First-principles data

According to GGA-PBE, a neutral Zr-on-Sr antisite in Sr2ZrSnO6 (strontium zirconium tin oxide) in I4/m (30 atoms per supercell) (remark: doubtful: the moment doesn't fit the electron count, so bands are partly filled on this k-mesh) has a total spin magnetic moment of the cell of 1.212 Bohr magnetons and a maximum atom-resolved spin moment of 0.594 Bohr magnetons.

According to r²SCAN, Ti2ZrTaGe4Si4 in C222 has a V/N of 15.6 Å³/atom.

At the GGA-PBEsol level, ordered PbHf0.5Zr0.5O3 in Imm2 (remark: doubtful: the cell and its end members may not have kept one structure) shows an energy of mixing ΔE_mix (reference states: PbZrO3 and PbHfO3, both in space group Amm2) of 0.210 meV atom⁻¹.

According to PBEsol+D3(BJ), a (101) slab of bismuth oxytelluride (Bi2O2Te) in I4/mmm (11.4-Å-thick slab) has a computed direct gap Eg,dir of 0.721 eV.

According to GGA-PBE, CrTaSe4 in Pmn21 has a magnetization M of 0.47 μB/atom.

At the LDA level, a (010) slab of ordered Sn0.5Ge0.5Te in Cm (6.4-Å-thick slab) (remark: doubtful) shows a mean nearest-neighbour (NN) spacing of 2.743 angstrom.

According to LDA, a sheet of MgSnI5Br (remark: doubtful) has an IP of 6.64 eV.

According to GGA-PBE, a (110) slab of niobium tetratelluride (NbTe4) in P4/mcc (18.4-Å-thick slab) has a workfunction of 3.88 eV.

At the GGA-PBEsol level, Ag substituting for Cu in NiCuAl2 in P4/mmm (25% Ag) shows an average DOS within approximately ±0.4 eV of the Fermi level of 0.246 states/eV per atom.

According to PBE+D4, a neutral Ca vacancy in CsCaH3 in R-3m (under -1% of biaxial strain in the (111) plane (on the ordered crystal's own axes), 45-atom cell) has a total spin magnetic moment of the cell of 2 Bohr magnetons and a maximum atom-resolved spin moment of 0.261 Bohr magnetons.

At the GGA-PBEsol level, tin(IV) oxide (SnO2) in P3_221 shows a V/N of 16.4 Å³/atom. As measured, SnO2 (P42/mnm) has a volume of 11.91 Å³/atom (diffraction).

At the MACE-MPA-0 (machine-learned potential) level, a neutral vacancy on the O sublattice (site 3 of 10) in ordered Ta1.5Nb0.5O5 in Pm (relative to the pure elements, supercell of 28 atoms) (remark: doubtful: it relaxed to a cell whose proportions differ from the given one's by over 8%) shows a defect formation energy of 4.99 eV.

At the GGA-PBE level, a neutral Ta vacancy in M'-YTaO4 in P2/c (24-atom cell) shows a computed widest gap in the density of states around EF of 2.978 eV and a computed energy gap between occupied and unoccupied states of 0.038 eV. As measured, YTaO4 (P2/c) has an optical gap of 5.1 eV (at an unstated temperature, from absorption and luminescence, on a powder).

According to GGA-PBEsol, Ga substituting for Si in MnP-type NiSi in Pnma (under -0.5% of biaxial strain in the (001) plane, 25% Ga) has an average DOS within approximately ±0.4 eV of the Fermi level of 0.265 states/eV per atom.

According to GGA-PBE, ordered Ba0.5Ca0.5Al2Ga2 in Cmmm (remark: doubtful) has an energy of mixing ΔE_mix (reference states: BaCaAl8 and BaCaGa8, both in space group Cmmm) of -30.52 meV atom⁻¹.

According to rev-vdW-DF2, a (100) slab of BiYO2Te in I4mm (7.8-Å-thick slab) has an electron affinity χ of 2.83 eV.

According to PBE+D3(BJ), a neutral Sn vacancy (site 2 of 2) in CuSn3O4 in Pmm2 (32-atom cell, from the pure elements) has a defect formation energy of 2.58 eV.

According to GGA-PBEsol, a neutral Sn vacancy in SnSi2Ge3 in P3m1 (24-atom cell) has an average nearest-neighbor outward relaxation at the defect site of -0.412 angstrom and a largest displacement magnitude among host-lattice atoms of 0.616 angstrom.

According to r²SCAN, cubic BaCl2 in Fm-3m has a computed Eg of 6.07 eV.

According to GGA-PBEsol, a (11-20) slab of ordered Ga0.4Al0.6As in Cm (4.0-Å-thick slab) has an IP of 5.48 eV.

According to PET-OMat-S (machine-learned potential), BaNbMnAs2 (barium niobium manganese arsenide) in I-4m2 has a V/N of 23.0 Å³/atom.

At the HSE06 level, ordered Si0.5Ge0.5 in P-1 (remark: doubtful: the step to a band edge, which was taken from another method's bands, may not hold here) shows a computed widest gap in the density of states around EF of 1.174 eV and a computed energy gap between occupied and unoccupied states of 1.174 eV. As measured, Si0.5Ge0.5 (alloy, amorphous) has an optical gap of 1.43 eV (film, hydrogenated a-Si,Ge:H, about 50 at.% Ge, magnetron sputtered, Tauc plot).

At the GGA-PBEsol level, Mn on the Li site in α-LiSiNO (site fraction 1/8) shows a lattice parameter a of 5.214 angstrom, a b-axis length of 6.370 angstrom, a unit-cell parameter c of 4.774 angstrom, an avg. dopant–NN distance (3 neighbors) of 2.092 angstrom and a relative change in mean atomic volume of 0.866 %.

At the GGA-PBE level, Ge on the Ga site in chalcopyrite CGSe (site fraction 1/8) shows a ΔE_sub of 1.37 eV.